Formula  Space group  System  Functional  Remark  Result  experiment
monoclinic Cu₂GeS₃  -  -  DFT-r2SCAN  -  density ρ 4.484 g/cm^3; avg. NN distance rNN 2.246 Å; lattice parameter a 6.421 Å; lattice parameter b 11.21 Å; c lattice constant 6.441 Å; β angle of the conventional unit cell 109.0 °  density 4.36 g/cm³, a = 5.3 Å (on the paper's own axes)
CrCo₂CuN  P4/mmm  same cell size and shape as CrCo₂PdN  DFT-r2SCAN  -  electronic DOS in a window of about ±0.2 eV centered on the Fermi energy 0.757 states/eV per atom; degree of spin polarisation around EF -15.31 %; highest spin moment of any atom 2.837 μB  -
SbNiF₆  R3̄  P = 3 GPa  LDA (VWN)  -  electronic DOS in a window of about ±0.2 eV centered on the Fermi energy 0.330 states/eV per atom; degree of spin polarisation around EF -69.10 %; highest spin moment of any atom 1.422 μB  -
C₆H₆IP  P2₁/m  -  HLE16  -  calculated Eg 3.20 eV  -
Ir₅NiSe₈  F4̄3m  -  mBEEF  -  electronic DOS in a window of about ±0.4 eV centered on the Fermi energy 0.531 states/eV per atom  -
ZrRuFeSn  F4̄3m  -  DFT-r2SCAN  -  polycrystalline Poisson's ratio ν (Hill average) 0.263; longitudinal acoustic velocity (polycrystalline average) 5.981 km/s; polycrystalline transverse sound velocity 3.391 km/s; θD^el 446.4 K  -
Pt₂CoNi₉  P4/mmm  -  TM  doubtful: it includes the strain energy of another functional's geometry  E_form -0.04 eV atom⁻¹  -
ordered Sr₀.₅Ca₀.₅SO₄  R3̄  uniaxial strain ε = -1.6% along [0001]  MVS  -  harmonic average of the effective mass of holes over crystal directions 3.035 m0  -
ordered Mg₀.₁₂₅Hg₀.₈₇₅S₀.₅Se₀.₅  P3m1  under biaxial strain of +1.2% in the (112̄0) plane  vdW-DF-cx  -  calculated Eg 0.00 eV  -
scheelite-type CaMoO₄  -  under biaxial strain of +1% in the (001) plane  HSE06@PBE  -  calculated Eg 5.22 eV  unstrained CaMoO4 (tetragonal scheelite, I41/a): band gap 3.79 eV (powder, UV-vis diffuse reflectance)
Mn4NiAl5  P4/mmm  -  PBEsol+DMFT  -  largest long-lived d-shell local moment in the paramagnetic state 2.265 μB; largest instantaneous d-electron local moment 2.764 μB  -
Cs3KRb2Se6  Imm2  on the lattice of Cs3KRb2S6  DFT-HSE06  -  calculated minimum direct band gap 2.581 eV  -
C₁₅Bi₂O₁₅W₃  P1̄  P = 1.5 GPa  r2SCAN+rVV10  doubtful: two programs disagree under rVV10  ΔV/V0 -8.605 %  -
AlTaO₄  Cmcm  -  BLYP  -  E_form -3.01 eV atom⁻¹  -
CuNiSbS3  P212121  -0.5% biaxial strain in the (001) plane  DFT-PBEsol  -  E_strain 0.302 meV/atom; mean biaxial stress (tension positive) -0.467 GPa  -
IrWO₄  I4₁md  uniaxial strain ε = +1.6% along [100]  CHGNet 0.3.0 (machine-learned potential)  -  atomic volume 11.7 Å³/atom  -